Calculated properties

crystal & symmetry & system & theory & remark & atomic volume [Å³/atom] & experiment \\
\hline
hcp Li & P6_3/mmc & - & r2SCAN meta-GGA & - & 21.1 & volume = 21.34 Å³/atom (78 K, diffraction) \\
cubic LaTiO3 & Pm-3m & - & GGA-PBEsol & - & 11.9 & volume = 12.05 Å³/atom (diffraction) \\
monoclinic In2ScAlO6 & Cm & ε_[100] = -1%, uniaxial & PET-OMat-S+D3(BJ) (machine-learned potential) & - & 11.9 & - \\
hexagonal AgCaP & P-62m & - & r2SCAN meta-GGA & - & 19.9 & volume = 19.93 Å³/atom (diffraction) \\
monoclinic CdZnTe2 & Cm & - & Stillinger-Weber (force field) & - & 31.0 & - \\
orthorhombic Ba2SrZr3O9 & Pmm2 & - & rigid-ion Morse (force field) & doubtful & 14.6 & - \\
tetragonal Mn2AuIn & P4/mmm & - & GGA-PBE & - & 17.3 & - \\
orthorhombic Ba3Ti2SnO9 & Cmmm & P = 5 GPa & GGA-PBE & - & 13.2 & - \\
paraelectric LiTaO3 & - & P = 12 GPa & GGA-PBE & - & 10.2 & LiTaO3 (R3c) at ambient pressure: volume = 10.57 Å³/atom (293 K, diffraction) \\
tetragonal BaHfAg2Sb4 & P4mm & - & GGA-PBEsol & - & 26.0 & - \\
tetragonal BaCrSb2 & I4/mmm & - & GGA-PBE & - & 30.4 & - \\
orthorhombic BaSrZr2O6 & Amm2 & - & GGA-PBE & - & 14.9 & - \\